Simulation summary

Within r²SCAN+D3(BJ), γ-gallium(II) selenide (uniaxial strain ∥ [11-20]: +1.6%) is found to have an energy difference ΔE with respect to the unstrained lattice of 1.792 meV per atom and a uniaxial normal stress (compression negative) of 1.441 GPa. Within r²SCAN+D3(BJ), Al1 Pt5 (No. 189) is found to have a cell volume per atom of 15 Å³ per atom. Within GFN1-xTB (tight binding), Bi4 Ge1 Te7 (No. 164) (remark: without LO-TO splitting) is found to have a highest Γ-point phonon frequency of 194 cm^-1. Mn1 Ni4 Sc1 (No. 216) was studied in r²SCAN+rVV10, where its magnetic moment equals 0.9 μ_B/atom. Fr1 Nb1 S2 Se2 Tl2 (No. 42) was studied in PET-MAD-S 1.6 (machine-learned potential), where its maximum zone-centre vibrational frequency of the computational cell equals 427.2 cm^-1 and its ΔH_mix relative to FrTl2NbS4 (I-42m) and FrTl2NbSe4 (I-42m) equals -19.40 meV per atom. Within HSE, Bi3 S12 Sb3 Sc2 (No. 146) is found to have a calculated bandgap of 2.4 eV. Within SevenNet-l3i5 (machine-learned potential), scheelite lutetium orthovanadate (external pressure of 20 GPa) is found to have a cell volume per atom of 10 Å³ per atom. When LuVO4 (I41/amd) at ambient pressure is measured, the volume is 12.80 Å³/atom (298 K, diffraction). Within SevenNet-l3i5 (machine-learned potential), C2 In1 Se1 Ti4 (No. 187) is found to have a K_0 of 140 GPa. Au1 Cu1 I4 Rb1 Tl1 (No. 5) (uniaxial strain ∥ [100]: -0.5%) was studied in PET-OMat-S (machine-learned potential), where its energy difference ΔE with respect to the unstrained lattice equals 0.037 meV per atom and its uniaxial normal stress (compression negative) equals -0.057 GPa. Al1 Ca1 O1 Sc2 (No. 123) was studied in DFT-LDA, where its E_f equals -1.6 eV/atom. Within r²SCAN, C2 Ge1 Si5 (No. 25) (remark: without LO-TO splitting) is found to have a highest Γ-point phonon frequency of 675 cm^-1. Within rVV10, Ti3S4Te2 (P3m1) is found to have an average DOS within approximately ±0.2 eV of the Fermi level of 0.441 states/eV per atom, a G_VRH of 21.56 GPa, a VRH Young's modulus of 54.26 GPa, an elastic stiffness coefficient c11 of 105.2 GPa, an elastic stiffness coefficient c12 of 27.94 GPa and an elastic stiffness coefficient c13 of 13.99 GPa. Within GGA-PBEsol, In1 Lu1 Se2 (No. 160) (remark: without LO-TO splitting) is found to have a highest Γ-point phonon frequency of 165 cm^-1. In1 N1 Zn2 (No. 194) was studied in r²SCAN+D3(BJ), where its average DOS within approximately ±0.2 eV of the Fermi level equals 0.351 states/eV per atom. Within GGA-PBEsol, In2 O6 Si1 Zn1 (No. 148) (remark: without LO-TO splitting) is found to have a highest Γ-point phonon frequency of 714 cm^-1. Cu3 P1 Te4 (No. 215) was studied in DFT-LDA, where its cell volume per atom equals 25 Å³ per atom. Within r²SCAN+rVV10, Ca1 Se3 (No. 63) is found to have an E_f of -1.0 eV/atom. Al6 As2 P3 Sb1 (No. 115) was studied in r²SCAN, where its hole effective mass m_h* harmonically averaged over directions equals 0.387 m₀. Within HSE, Cs1 H1 Sn1 (No. 11) is found to have a ⟨d⟩ from the Cs site to its 3 NNs of 3.011 angstrom. SbSeCl (P21/m) was studied in DFT-LDA, where its cell volume per atom equals 26 Å³ per atom. In1 Ni4 Sc1 (No. 216) was studied in HISS, where its calculated bandgap equals 0.0 eV. Au1 Cu1 Ge2 Lu2 (No. 156) (lattice parameters set to Y2AuCuGe2 values) was studied in r²SCAN (remark: doubtful), where its bare c-axis plasma frequency ω_p,c equals 1.285 eV and its ρ_0λ along c equals 108.7 10⁻¹⁶ Ω m². 1T-HfSe2 (P-3m1) (-0.5% uniaxial strain along [11-20]) was studied in HSE06+D3(BJ), where its calculated bandgap equals 1.1 eV. In experiments on unstrained HfSe2 (P-3m1), the band gap is 1.13 eV. Cd1 Mg2 Se5 Zn2 (No. 160) was studied in GGA-PBEsol, where its E_f equals -0.8 eV/atom. Within HSE, Fe1 Hf2 Li1 O6 (No. 146) (lattice parameters set to LiFeTi2O6 values) (remark: doubtful: the result may have an error that comes from the set-up or the analysis) is found to have a mean distance between the Hf site and its first-shell neighbors of 2.020 angstrom. KNa2P (Pmmn) (-0.75% biaxial strain in the (001) plane) was studied in GGA-PBEsol, where its energy difference ΔE with respect to the unstrained lattice equals 0.315 meV per atom and its average in-plane stress (tensile positive) equals -0.245 GPa. F6 Se1 Sr1 (No. 12) was studied in r²SCAN, where its frequency of the lowest Γ-point optical mode (negative values denote imaginary frequencies) equals -26.73 cm^-1, its average high-frequency dielectric constant equals 2.208 and its directionally averaged long-wavelength refractive index equals 1.486. Within GGA-PBEsol, Al2 As1 In2 Sb3 (No. 160) (remark: without LO-TO splitting) is found to have a highest Γ-point phonon frequency of 345 cm^-1. Ca2 Cl6 In1 K1 (No. 146) was studied in PET-MAD-S 1.6 (machine-learned potential), where its K_0 equals 24 GPa. Au1 Ba1 In5 (No. 123) was studied in r²SCAN, where its cell volume per atom equals 27 Å³ per atom. Within PET-MAD-S 1.6+D3(BJ) (machine-learned potential), HgTe (F-43m) (-1.2% biaxial strain in the (001) plane) (remark: without LO-TO splitting) is found to have a highest Γ-point phonon frequency of 110 cm^-1. As measured, HgTe (zinc blende, F-43m) has a highest zone-centre phonon of 116 cm⁻¹ (film, 1.5 K, resonant Raman scattering). Within PET-MAD-S 1.6 (machine-learned potential), Zn3S2Te (P3m1) (-0.5% biaxial strain in the (0001) plane) is found to have a cell volume per atom of 22 Å³ per atom.